Calculations on Pb4La2O7 (C2/m) with r2SCAN yield a modulus of elasticity in shear of 13 GPa and a tensile modulus of 33 GPa. Calculations on NiAs-type lanthanum monoiodide with r2SCAN+rVV10 yield a modulus of elasticity in shear of 34 GPa and a tensile modulus of 82 GPa. As measured, Ti2AlN (P63/mmc) has a shear modulus of 120 GPa (speed of sound) and a Young's modulus of 277 GPa (211 MAX phase). With r2SCAN, we obtain for Ti2AlN (P63/mmc) a modulus of elasticity in shear of 130 GPa and a tensile modulus of 311 GPa. With r2SCAN, we obtain for AlCr2O6 (P42/mnm) a modulus of elasticity in shear of 124 GPa and a tensile modulus of 316 GPa. Calculations on SiAs4Se8 (F-43m) with r2SCAN+rVV10 yield a modulus of elasticity in shear of 8 GPa and a tensile modulus of 23 GPa. With r2SCAN+rVV10, we obtain for Ba8Bi4Rh3IrO20 (P1) a modulus of elasticity in shear of 42 GPa and a tensile modulus of 108 GPa. With r2SCAN, we obtain for Ba3La2Si3O12 (Ia-3d) a modulus of elasticity in shear of 41 GPa and a tensile modulus of 108 GPa. Calculations on LiRhPd3Zn3 (R-3m) with r2SCAN yield a modulus of elasticity in shear of 65 GPa and a tensile modulus of 172 GPa. Calculations on LuNiB4 (Pbam) with r2SCAN yield a modulus of elasticity in shear of 155 GPa and a tensile modulus of 374 GPa. Calculations on NiBe16Si16As32 (P1) with r2SCAN yield a modulus of elasticity in shear of 62 GPa and a tensile modulus of 149 GPa. Calculations on SnSe2 (Fdd2) with r2SCAN+rVV10 yield a modulus of elasticity in shear of 9 GPa and a tensile modulus of 22 GPa. With r2SCAN, we obtain for Pb12Ti11TcO35F (P4mm) a modulus of elasticity in shear of 44 GPa and a tensile modulus of 111 GPa. Calculations on Zr12ZnAl3 (Im-3m) with r2SCAN yield a modulus of elasticity in shear of 56 GPa and a tensile modulus of 142 GPa. Calculations on Mn7Ni8Al5 (I4/mmm) with r2SCAN yield a modulus of elasticity in shear of 63 GPa and a tensile modulus of 157 GPa. Calculations on Hf2AlN MAX phase with r2SCAN+rVV10 yield a modulus of elasticity in shear of 122 GPa and a tensile modulus of 295 GPa. Calculations on Sc2Ru3Sn2 (I4/mmm) with r2SCAN yield a modulus of elasticity in shear of 67 GPa and a tensile modulus of 174 GPa. Calculations on Heusler Co2MnSb with r2SCAN yield a modulus of elasticity in shear of 89 GPa and a tensile modulus of 231 GPa. Calculations on Pd3Bi2S2 (I213) with PBEsol yield a modulus of elasticity in shear of 16 GPa and a tensile modulus of 44 GPa. With r2SCAN, we obtain for LiSrCaMg2ScN4 (P21/m) a modulus of elasticity in shear of 66 GPa and a tensile modulus of 163 GPa. Calculations on Dy2Ru2GaSi3 (P21/m) with r2SCAN yield a modulus of elasticity in shear of 79 GPa and a tensile modulus of 196 GPa. Calculations on K2SnCl4·H2O (Pnma) with r2SCAN+rVV10 yield a modulus of elasticity in shear of 10 GPa and a tensile modulus of 24 GPa. Calculations on La6Th2Ru13Os3 (R-3m) with r2SCAN yield a modulus of elasticity in shear of 25 GPa and a tensile modulus of 72 GPa. Calculations on LaBe12Si (Fm-3c) with r2SCAN yield a modulus of elasticity in shear of 112 GPa and a tensile modulus of 250 GPa. Calculations on SrGeOSe2 (P212121) with r2SCAN+rVV10 yield a modulus of elasticity in shear of 13 GPa and a tensile modulus of 35 GPa.